At the PBEsol level, a W-on-vanadium substitution (W_V) in BiMnO5V in P-1 (1 in 4) (remark: doubtful) shows a theoretical maximum gap around the Fermi energy of 0.877 eV. Measurements on undoped BiMnO5V (P-1) find a band gap of 1.8 eV (powder, diffuse reflectance).
At the r2SCAN level, a Li-on-Ge substitution (Li_Ge) in rutile germania in P42/mnm (1 in 8) shows a lattice parameter a of 4.435 Å, a cell parameter along the c axis of 2.879 Å, an average distance from the dopant site to its 6 nearest neighbors of 1.968 Å and a relative change in volume per atom of 1.408 %.
According to HSE06@PBE, anatase hafnia(110) (7.0 Å film) has a theoretical min. direct gap of 5.091 eV. When bulk HfO2 (phase not stated) is measured, the smallest direct gap is 5.9 eV.
At the PET-OMat-S (machine-learned potential) level, neutral antisite Ni on the W sublattice (Ni_W) in MoNiRuW in Pmmm (32-atom cell, from the pure elements) shows an E_f of 0.43 eV.